With GGA-PBE, we obtain for face-centered cubic Ru a bulk modulus B0 of 309 GPa. As measured, Ru (P63/mmc) has a bulk modulus of 327.1 GPa.

With rev-vdW-DF2, we obtain for Ta5P6 (P63/mcm) a D(E) averaged from about 0.4 eV below to about 0.4 eV above EF of 0.391 states/eV per atom.

Calculations on Pb3Hf2SnO9 (P3m1) with HSE06@PBE yield a theoretical bandgap of 4.16 eV.

With GGA-PBE, we obtain for tetragonal Sr2TiN2F2 (No. 139) (10 GPa) (remark: doubtful: the gap is so narrow that the bands may be inverted) a mh* (harmonic average over directions) of 0.815 m_0.

With SevenNet-l3i5 (machine-learned potential), we obtain for cubic AuCu2Sn intermetallic (No. 216) a formation energy per atom of 0.06 eV/atom.

Calculations on hexagonal strontium silver arsenide (SrAgAs) (No. 194) with GGA-PBE yield an atomic volume of 25.8 Å3/atom. When SrAgAs (P63/mmc) is measured, the volume is 24.55 Å³/atom (diffraction).

Calculations on Na2IrO3 (C2/m) (-4.5% biaxial strain in the (001) plane) with DFT-LDA yield a total magnetic moment per atom of 0.10 μB/atom.

With GW (G0W0 from PBE), we obtain for Mg3ZnO4 (Pm-3m) (+2% biaxial strain in the (001) plane) a theoretical bandgap of 3.96 eV.

With PET-OMAD-S (machine-learned potential), we obtain for Ta2SiGe (Pmm2) (+0.5% uniaxial strain along [010]) an atomic volume of 16.0 Å3/atom.

Calculations on delta-WN (No. 187) with GGA-PBEsol yield a formation energy per atom of -0.30 eV/atom. In experiments on it, the formation enthalpy is -24.5 kJ/mol (δ, WC-type, 298 K).

Calculations on VCoSi (F-43m) with r²SCAN yield a theoretical bandgap of 0.81 eV.

With GGA-PBEsol, we obtain for hexagonal LiBaBi intermetallic (No. 187) a formation energy per atom of -0.81 eV/atom.

With PET-MAD-S 1.6+D3(BJ) (machine-learned potential), we obtain for tetragonal ordered SrZr0.5Ti0.5O3 (No. 87) (-0.75% uniaxial strain parallel to [110]) an energy difference ΔE with respect to the unstrained lattice of 0.613 meV atom⁻¹ and a uniaxial stress σ (positive in tension) of -2.032 GPa.

Calculations on hexagonal CaFCl (No. 194) ((11-20) plane strained biaxially by +1%) with PET-OMAD-S (machine-learned potential) yield an energy difference ΔE with respect to the unstrained lattice of 0.812 meV atom⁻¹ and an average in-plane stress (tensile positive) of 0.728 GPa.

With GGA-PBE, we obtain for tetragonal CoNiAl4 intermetallic (No. 129) a theoretical density of 4.110 g/cc, a ⟨dNN⟩ of 2.452 Å, a unit-cell parameter a of 4.014 Å, a unit-cell parameter c of 11.31 Å and a mean first-shell distance at the Al site of 2.618 Å.

Calculations on wurtzite GaN (3 GPa) with GGA-PBE yield a unit-cell parameter a of 3.201 Å, a unit-cell parameter c of 5.215 Å, a theoretical density of 6.010 g/cc, a ⟨dNN⟩ of 1.957 Å, a shortest center-to-vertex distance in the Ga coordination polyhedron of 1.957 Å and a longest Ga bond length in the first coordination shell of 1.964 Å. In experiments on GaN (P63mc) at ambient pressure, the density is 6.15 g/cm³ (298 K). In experiments on GaN (hexagonal, P63mc) at ambient pressure, a = 3.18, c = 5.17 Å (300 K).

With SevenNet-l3i5 (machine-learned potential), we obtain for Co2ZrTiO6 (R3) (remark: without LO-TO splitting) a highest phonon wavenumber at q = 0 (without LO–TO splitting) of 646 cm^-1.

With WC, we obtain for rhombohedral strontium scandium titanium oxide (SrSc2TiO6) (No. 155) (remark: doubtful: it includes the strain energy of another functional's geometry) a formation energy per atom of -3.36 eV/atom.

Calculations on orthorhombic MgAl3 intermetallic (No. 65) with PET-OMat-S (machine-learned potential) (remark: without LO-TO splitting) yield a highest phonon wavenumber at q = 0 (without LO–TO splitting) of 315 cm^-1.

Calculations on orthorhombic ordered Hf0.25Zr0.5Ti0.25O2 (No. 65) (under biaxial strain of -3% in the (001) plane, other dimensions fixed) with GGA-PBE yield a static dielectric constant ε0 of 51.2.

With revPBE, we obtain for rhombohedral ordered CdS0.5Se0.5 (No. 166) (remark: doubtful) a D(E) averaged from about 0.2 eV below to about 0.2 eV above EF of 0.091 states/eV per atom.

Calculations on Sr4V6WO16 (I-43m) with PBE+U yield a total magnetic moment per atom of 0.44 μB/atom.

With GGA-PBEsol, we obtain for a 2D sheet of Hf2ZrS2Se4 (strained +1% along both in-plane axes) a VBM depth below vacuum of 5.80 eV.

With PET-MAD-S 1.6 (machine-learned potential), we obtain for monoclinic ordered Zr0.5Hf0.5Si (No. 11) a formation energy per atom of -0.92 eV/atom.

Calculations on monoclinic ordered Hf0.5Zr0.5GeO4 (No. 8) with GGA-PBE yield an effective mass of electrons of 0.62 m_0.

Calculations on monoclinic lithium manganese nickel oxide (Li5Mn2Ni5O12) (No. 5) with PBE+U yield a maximum site-projected spin moment of 3.210 μ_B.

With GGA-PBEsol, we obtain for PtNiAl3 (P3m1) (+3% biaxial strain in the (0001) plane, other dimensions held) a D(E) averaged from about 0.2 eV below to about 0.2 eV above EF of 0.228 states/eV per atom.

With GGA-PBE, we obtain for RbAgAu6S4 (Cm) (+1% uniaxial strain along [010]) (remark: doubtful) a unit-cell parameter b of 4.538 Å.

With GGA-PBE, we obtain for orthorhombic CoAuSn8 intermetallic (No. 21) an atomic volume of 24.9 Å3/atom.

Calculations on Ni2GeSi (Pmm2) (+1% uniaxial strain along [100]) with GGA-PBE yield a D(E) averaged from about 0.2 eV below to about 0.2 eV above EF of 0.323 states/eV per atom, a mean Fermi speed of 5.827 10⁵ m/s, an energy difference ΔE with respect to the unstrained lattice of 0.024 meV atom⁻¹ and a uniaxial stress σ (positive in tension) of -0.038 GPa.

Calculations on NaAgSe (P4/nmm) (-0.75% biaxial strain in the (001) plane) with MACE-MPA-0 (machine-learned potential) yield an energy difference ΔE with respect to the unstrained lattice of 0.419 meV atom⁻¹ and an average in-plane stress (tensile positive) of -0.412 GPa.

Calculations on monoclinic scandium gallium nitride (Sc5GaN6) (No. 10) with HSE03 yield a theoretical bandgap of 1.11 eV.